Computed values

compound, space group, system, expt., theory, result
Cu, Fm-3m, -, volume 11.81 Å³/atom (diffraction), SCAN+rVV10, volume per atom 11.2 Å^3/atom
Rb2PdH6, #225, -, -, DFT-LDA, lowest q = 0 optical phonon frequency ν_opt (minus sign if imaginary) 80.66 cm-1; ⟨ε∞⟩ 3.005; orientationally averaged refractive index in the long-wavelength limit 1.733; birefringence Δn (ne − no) 0.000
PbNb2O6, C2/m, +3% biaxial strain in the (001) plane, -, r2SCAN meta-GGA, E_strained − E_unstrained 15.70 meV atom⁻¹; ⟨σ∥⟩ (tension positive) 5.554 GPa
InS, Pnnm, -, "a = 4.443, b = 10.642, c = 3.94 Å (diffraction, on the paper's own axes), density 5.18 g/cm³", r2SCAN meta-GGA, lattice parameter a 4.696 Å; cell parameter along the b axis 10.67 Å; cell parameter along the c axis 3.964 Å; crystallographic density Dx 4.911 g/cm³; mean nearest-neighbor separation 2.525 Å; shortest S–neighbor distance in the first coordination shell 2.525 Å
Au2AlBSe4, I-4, -, -, DD-r²SCANH, calculated smallest valence-to-conduction band gap at the same k-point 1.299 eV
Mg3CdO4, #12, -, -, DD-r²SCANH, calculated band gap 5.26 eV
ScO2, P-1, +2% uniaxial strain along [001], -, HSE06 hybrid DFT, volume per atom 11.0 Å^3/atom
SnHg3S4, #215, -, -, DFT (PBEsol), heat of formation -0.17 eV per atom
Au5Cu, #47, -, -, DFT (PBEsol), ρ(300 K) 2.8 micro-ohm cm
Sc3Pt2Al, Immm, -3% biaxial strain in the (001) plane, -, vdW-DF3-opt1, volume per atom 17.9 Å^3/atom
InGa2N2As, Cm, -, -, HSE12, volume per atom 15.8 Å^3/atom
CsK2Co3Se6, #12, -, -, DFT (PBEsol), K0 59 GPa
GeBiO2I, #107, -, -, AM05, calculated smallest valence-to-conduction band gap at the same k-point 2.350 eV
ScTlGeI6, P312, -, -, MGGAC, hole effective mass (harmonic mean over directions) 2.213 m₀
Ba2Ir2CoRhB4, #21, -, -, rev-vdW-DF2, electronic DOS in a window of about ±0.2 eV centered on the Fermi energy 0.272 states/eV per atom
NaZrAsO5, #15, -, -, r2SCAN meta-GGA, "⟨dNN⟩ (Na site, 7-fold coordination) 2.581 Å"